Formula	Symmetry	System	Functional	Remark	Result	experiment
LiMg2Mn3O8	R3m, no. 160	-	LAK	-	calculated band-gap energy 0.0 eV	-
CdS	P63/mmc	-	PET-OMat-S (machine-learned potential)	-	volume 21 A^3/atom	CdS (F-43m): volume 24.81 Å³/atom (diffraction)
LuGa2AlO6	R3, no. 146	-	MACE-MPA-0+D3(BJ) (machine-learned potential)	-	elastic stiffness c44 81.29 GPa; Poisson's ratio (Voigt–Reuss–Hill average) 0.316; longitudinal wave speed cL in a polycrystal 6.556 km s⁻¹; polycrystalline shear wave velocity 3.403 km s⁻¹; θD from elastic constants 520.6 K	-
Cu2CdSnO4	P312, no. 149	under biaxial strain of +1% in the (10-10) plane	MACE-MPA-0 (machine-learned potential)	-	volume 15 A^3/atom	-
Si3N4	P63/m, no. 176	at a pressure of 15 GPa, P63 starting geometry	DFT (PBEsol)	-	volume 10 A^3/atom	Si3N4 (P63/m) at ambient pressure: volume 10.39 Å³/atom (150 K, diffraction)
ZrTiGe2	P-6m2, no. 187	-	DFT (PBE)	-	ΔHf -0.6 eV/atom	-
W3CP2	R32, no. 155	-	BLYP	-	density of states within about 0.2 eV of the Fermi energy 0.448 states/eV per atom	-
LaFeAl2O6	I-42m, no. 121	-	WC	not the ground state; doubtful: it includes the strain energy of another functional's geometry	ΔHf -2.8 eV/atom	-